DFT results

When NaNiBO3 (space group C2/c) is calculated with r2SCAN+U, the mean atomic volume is 10 Å^3/atom.
When Ta$_{4}$WOsB$_{4}$ (space group P4/mnc, no. 128) is calculated with DFT (PBE), the mean atomic volume is 12 Å^3/atom.
When AcO(N$_{3}$) (space group P4/nmm, no. 129) is calculated with r2SCANh, the mean atomic volume is 16 Å^3/atom.
When Ba2VO4 (space group P21/c) is calculated with r2SCAN+U, the mean atomic volume is 17 Å^3/atom.
We ran DFT (PBE) on Zr$_{3}$Ta$_{2}$Si$_{3}$ (space group P6$_{3}$/mcm, no. 193) and found that its mean atomic volume is 18 Å^3/atom.
We ran r2SCAN meta-GGA on Ta$_{5}$NiSi$_{2}$ (space group I4/mcm, no. 140) and found that its mean atomic volume is 16 Å^3/atom.
When LuCu$_{3}$BeS$_{4}$ (space group Pc, no. 7) is calculated with HSE06 hybrid DFT, the mean atomic volume is 17 Å^3/atom.
When K$_{2}$LiCrF$_{6}$ (space group Fm-3m, no. 225) is calculated with r2SCAN+rVV10, the mean atomic volume is 12 Å^3/atom.
When U2Si (space group Cmcm) (no spin) is calculated with r2SCAN meta-GGA, the mean atomic volume is 19 Å^3/atom.
When Mn$_{3}$GeC (space group Pm-3m, no. 221) is calculated with r2SCAN meta-GGA, the mean atomic volume is 13 Å^3/atom. Experimentally, Mn3GeC (I4/mcm) has a volume of 11.68 Å³/atom (diffraction).
When Be2NF (space group I-42d) is calculated with r2SCAN meta-GGA, the mean atomic volume is 8 Å^3/atom.
We ran HSE06+D3 on BiCuSeBr$_{2}$ (space group Cmcm, no. 63) (no spin) and found that its mean atomic volume is 24 Å^3/atom.